First-principles data

SnI4 (stannic iodide) in P-43m
functional: rev-vdW-DF2
lowest optical phonon at the zone centre (negative if imaginary): 40.42 cm⁻¹

F (elemental fluorine) in I4/m
functional: PET-OMat-S+D3(BJ) (machine-learned potential)
volume: 17.0 Å³/atom

Sc2C (discandium carbide) in P-3m1
functional: DFT-LDA
lowest optical phonon at the zone centre (negative if imaginary): 214.9 cm⁻¹

FrCs2I3Br6 in C2/m
functional: r²SCAN
calculated band gap: 2.16 eV

VCrIr3Mn3 in P-6m2, +1% uniaxial strain along [11-20]
functional: GGA-PBEsol
density of states within about 0.2 eV of the Fermi level: 1.312 states/eV per atom
energy relative to the unstrained cell: 1.645 meV/atom
uniaxial stress, positive in tension: 4.091 GPa

GaAlBN3 in Imm2
functional: HSE
volume: 9.0 Å³/atom

Sb2OSeS in P1
functional: MS1
formation energy: -0.58 eV/atom

Rh3CuAl2 in P4/mmm
functional: MACE-MPA-0 (machine-learned potential)
volume: 13.4 Å³/atom

Sn4Ge7C in P3m1
functional: SOGGA
formation energy: 0.36 eV/atom

RbKNaTiOF5 in Imm2
functional: GGA-PBEsol
shear modulus (Hill average): 25.46 GPa
Young's modulus (Hill average): 63.98 GPa
highest zone-centre vibration of the computed cell: 865.2 cm⁻¹
Poisson's ratio (Hill average): 0.256
longitudinal speed of sound in a polycrystal: 4.758 km/s
transverse speed of sound in a polycrystal: 2.723 km/s

InAlGe2 in P4/mmm, on the lattice of InAlSn2
functional: HSE
remark: doubtful: it relaxed to a cell whose proportions differ from the given one's by over 8%
calculated band gap: 0.00 eV

fluorite-type cobalt disilicide, +2% biaxial strain in the (001) plane, other dimensions held
functional: WC
density of states within about 0.2 eV of the Fermi level: 0.363 states/eV per atom
mean Fermi velocity: 7.190 10⁵ m/s

W3NbC4 in Cmm2
functional: r²SCAN
volume: 10.7 Å³/atom

RbK3Br4F4 in Amm2
functional: GGA-PBEsol
static dielectric constant: 8.7

RuB2 in Pmmn, +1% biaxial strain in the (100) plane
functional: GGA-PBEsol
remark: without LO-TO splitting
highest zone-center phonon frequency: 827 cm-1

Sr2BeN2 in I4/mmm
functional: r²SCAN
calculated band gap: 1.31 eV

In2AuBi3 in Cm
functional: HSE12s+SOC
calculated band gap: 0.00 eV

Ba2Ag3Ga in Pmm2
functional: GGA-PBEsol
formation energy: -0.28 eV/atom

PdNiSi4 in R-3m
functional: r²SCAN
density of states within about 0.2 eV of the Fermi level: 0.312 states/eV per atom
Drude plasma energy (mean over directions): 5.570 eV
Drude plasma energy (in the basal plane): 5.623 eV
Drude plasma energy (along c): 5.460 eV
resistivity times mean free path, ρλ (mean over directions): 12.53 10⁻¹⁶ Ω m²
resistivity times mean free path, ρλ (in the basal plane): 12.09 10⁻¹⁶ Ω m²

GaAlTe3 in Cmc21
functional: DFT-LDA
volume: 28.3 Å³/atom

AlIn3AsSb3 in Pmm2
functional: r²SCAN
remark: doubtful: the gap is so narrow that the bands may be inverted
mean electron effective mass: 0.03 m_e

H3BOF4 in P-1, at 1.5 GPa
functional: HSE06+D3(BJ)
calculated smallest direct gap: 10.48 eV

GeC (germanium carbide) in R-3m, +3% biaxial strain in the (10-10) plane
functional: GGA-PBEsol
energy relative to the unstrained cell: 26.03 meV/atom
mean in-plane stress, positive in tension: 10.85 GPa

FePt3B2 in Fmm2, on the lattice of FeNi3B2
functional: GGA-PBEsol
density of states within about 0.2 eV of the Fermi level: 0.456 states/eV per atom
spin polarisation near the Fermi level: 8.91 %
largest spin moment on one atom: 0.353 μB

Ag2InGaTe4 in I-4, at 4 GPa
functional: GGA-PBEsol
remark: without LO-TO splitting
highest zone-center phonon frequency: 218 cm-1

CaF2 in Fm-3m, +3% biaxial strain in the (110) plane, other dimensions held
functional: HSE06+BSE
binding energy of the lowest direct exciton: 1.350 eV
energy of the lowest bright exciton: 7.867 eV
refractive index at 589 nm with excitons: 1.565
experiment: unstrained CaF2 (Fm-3m): exciton binding energy = 1 eV (single crystal, from exciton peak to conduction band bottom, spectra accuracy about 0.6 eV, X-ray emission/quantum yield spectra); unstrained CaF2 (fluorite, Fm-3m): refractive index = 1.44 (at 589 nm, colorless)

NiPt3Si8 in Pm-3m
functional: MS-B86bl
formation energy: -0.38 eV/atom

GaSeI in C2/m
functional: HSE06+D3
calculated band gap: 2.06 eV

In6P5Sb in C222
functional: HISS
calculated smallest direct gap: 1.272 eV
experiment: In6P5Sb (alloy, F-43m): band gap = 1.03 eV (film, 10 K, fit to optical absorption spectrum)

BeZn3SeTeS2 in Pmm2
functional: GGA-PBEsol
bulk modulus: 68 GPa

RbPtO6I in P312
functional: GW (G0W0@PBEsol)
calculated smallest direct gap: 4.011 eV

CsLiSnBr4Cl2 in C2
functional: rev-vdW-DF2
calculated smallest direct gap: 1.777 eV